Computed values

Cu3Mg2SbO6 in R-3c | r²SCAN | mean atomic volume: 11.8 Å3/atom
Na3Fe(PO4)2 in C2/c | r2SCAN+U (remark: without scattering by spins) | r2SCAN+U phonon thermal conductivity in the a direction at 300 K from Boltzmann transport theory: 2.02 W/m·K | b-axis κL at 300 K from the phonon BTE with r2SCAN+U: 1.89 W/m·K | phonon thermal conductivity in the c direction at 300 K from the BTE with r2SCAN+U force constants: 1.62 W/m·K | r2SCAN+U Boltzmann-transport lattice thermal conductivity κl along the highest-κ direction at 300 K: 2.13 W/m·K | average κL at 300 K without isotope scattering (r2SCAN+U, phonon BTE): 1.85 W/m·K
orthorhombic gadolinium manganite | r2SCAN+U | ρ: 7.41 g/cc | energy above the convex hull of competing phases: -40 meV per atom
Y3InO6 in Ia-3 | r2SCAN0 | mean atomic volume: 14.3 Å3/atom
CaGaP in Cmcm, (010) surface | r²SCAN | work function: 1.99 eV
ScTaN2 in P63/mmc, (10-11) surface | r²SCAN | work function: 3.45 eV
hexagonal Bi2Ge2Te5(0001) surface | r2SCAN+rVV10 | specific surface energy: 0.15 J m⁻²
Sc2WO6 in P42/mnm, wavelength: 589 | HSE06 with independent particles, at 589 nm | HSE06 refractive index at 589 nm (for photon energies below the direct gap): 2.19 | Δn at 589 nm (HSE06 bands, for hν < direct Eg): 0.083
Li2BeI4 in I-42m | r2SCAN+rVV10 | mean atomic volume: 32.9 Å3/atom
A15 Mo3Ir | r²SCAN | formation energy from the elements: -0.10 eV/atom
Fe5Ni in Cmmm, (001) surface | r²SCAN | specific surface energy: 2.44 J m⁻²
MnFeB2 in P21/m | r²SCAN | mean atomic volume: 8.2 Å3/atom
ScHf4TaGe4 in Pm | r²SCAN | maximum zone-center phonon frequency without the nonanalytic correction: 281 cm-1 | lowest optical phonon frequency: 93 cm-1 | frequency ω for in-phase motion of scandium and its periodic copies: 231 cm-1
spinel MgRh2O4 in Fd-3m | r2SCANh | mean atomic volume: 11.0 Å3/atom [measured: volume 11.08 Å³/atom (diffraction)]
Lu5SbTe5 in C2/m | r²SCAN | ρ: 8.28 g/cc | energy above the convex hull of competing phases: 5 meV per atom | crystal binding energy relative to isolated atoms: 4.66 eV/atom | density of states at the Fermi level: 0.30 per eV per atom
BiCuTe2 in P3m1 | r2SCAN+rVV10 | static εr: 95.9
silver selenide in Pnma | r²SCAN | formation energy from the elements: -0.12 eV/atom [measured: Ag2Se (P212121): formation enthalpy -38 kJ/mol (298 K)]
Ga4V2O9 in P-3c1 | r2SCAN+U | ρ: 5.89 g/cc | energy above the convex hull of competing phases: 41 meV per atom
KBaBAs2O8 in Cc, wavelength: 1064 | crystal optics for second-harmonic generation (r2SCAN's bands, shifted to HSE06's gap) | 1064 nm birefringence: 0.009
CdBeS2 in Pna21 | a model fitted to full electron-phonon transport (PBEsol, on bands fitted to HSE06's) | n-type PF_max (averaged over directions, model fitted to full electron-phonon matrix elements): 4.2 μW/(cm K²)
RbPrTe4 in P4/nbm | Boltzmann equation in the hybrid HSE06 | off-diagonal share of the lattice thermal conductivity at 300 K in an HSE06 BTE calculation: 9.11 % | κph anisotropy ratio (max/min, 300 K, HSE06-BTE): 3.09 | phonon thermal conductivity κph in the direction where it is lowest, from the Boltzmann equation with HSE06 at 300 K: 0.41 W/m·K | mean ratio of phonon linewidth to phonon frequency at 300 K from the Boltzmann equation with HSE06 force constants: 2.89 % | average lattice thermal conductivity at 300 K (HSE06): 0.988 W/m·K
Ba4In2O in I41/amd | r²SCAN | formation energy from the elements: -1.16 eV/atom
ZrSnO4 in Cmmm | r²SCAN | shear elastic modulus: 98 GPa | elastic modulus: 254 GPa
Ti2NbBi in P42/mmc | r2SCAN+rVV10 | mean atomic volume: 18.7 Å3/atom